According to r2SCAN+rVV10, Sn₂Ge₂SSe₃ (Pm, No. 6) has a unit-cell edge length a of 9.070 Å, a lattice parameter b of 3.916 Å, a cell parameter along the c axis of 11.17 Å, a ρ of 5.454 g/cc, an average nearest-neighbor distance ⟨dNN⟩ of 2.581 Å and a β (conventional cell) of 90.07 degrees. At the GGA-PBE level, SnSi₂ (P3m1, No. 156) shows a V/N of 25.3 A^3/atom. At the PBE+D3 level, a 2D form of CdPbO₂ (remark: doubtful) shows an electron affinity of 2.39 eV. According to PET-MAD-S 1.6 (machine-learned potential), Sc₄AlN₅ (R-3m, No. 166) (+1.2% uniaxial strain along [0001]) has an energy difference ΔE with respect to the unstrained lattice of 2.090 meV atom⁻¹ and a uniaxial stress σ (positive in tension) of 5.219 GPa. According to PET-OMat-S+D3(BJ) (machine-learned potential), MgZnSe₂ (R3m, No. 160) (+1.5% uniaxial strain along [11-20], other dimensions held) has an energy difference ΔE with respect to the unstrained lattice of 1.477 meV atom⁻¹ and a uniaxial stress σ (positive in tension) of 1.275 GPa. According to TPSS, BaSb2 (P6/mmm) has a V/N of 36.1 A^3/atom. When BaSb2 (P21/m) is measured, the volume is 35.13 Å³/atom (diffraction). According to PBE+U, Fe5CdO8 (I-4m2) has a maximum spin magnetic moment on a single atom of 4.300 Bohr magnetons. At the GW (G0W0@PBE) level, SnS (Pnma, No. 62) (+2% uniaxial strain along [001], other dimensions held) shows a calculated bandgap energy of 0.92 eV. Measurements on unstrained SnS (orthorhombic, Pnma) find a band gap of 1.08 eV (single crystal, 300 K, indirect, optical absorption). According to LDA, rutile WO₂ has a V/N of 10.8 A^3/atom. Experiment gives WO2 (P21/c) a volume of 11.09 Å³/atom (diffraction). At the HSE06@PBE level, InAlN₂ (Cm, No. 8) shows a calculated bandgap energy of 2.23 eV. In experiments on Al0.5In0.5N (alloy, wurtzite, P63mc), the optical gap is 2.56 eV (film, sputtered on sapphire, degenerate n-type 10^20-10^21 cm-3, Burstein-Moss shifted). At the GGA-PBEsol level, Sr2TiNbO6 (Fm-3m) shows a calculated bandgap energy of 0.00 eV. At the GGA-PBEsol level, WMoB₄ (P-3m1, No. 164) (-1.2% biaxial strain in the (0001) plane) shows a unit-cell edge length a of 2.966 Å, a cell parameter along the c axis of 28.00 Å, a ρ of 10.06 g/cc, an average nearest-neighbor distance ⟨dNN⟩ of 1.918 Å, a d_min(B–first shell) of 1.712 Å and a distance from B to its farthest first-shell neighbor of 1.829 Å. According to GGA-PBEsol, LaMnSi₂ (P4/mmm, No. 123) has a V/N of 15.9 A^3/atom. When LaMnSi2 (Cmcm) is measured, the volume is 18.86 Å³/atom (293 K, diffraction). According to RPBE, MnRhNiSi (F-43m, No. 216) has a V/N of 13.0 A^3/atom. According to PET-OMat-S (machine-learned potential), HfTiMo₂Si₄ (Pm, No. 6) has a formation energy per atom of -0.53 eV/atom. According to PW91, Sn₃PtS₇Se (R3m, No. 160) (-0.5% uniaxial strain along [0001]) (remark: doubtful) has a CBM effective mass of 0.53 mₑ.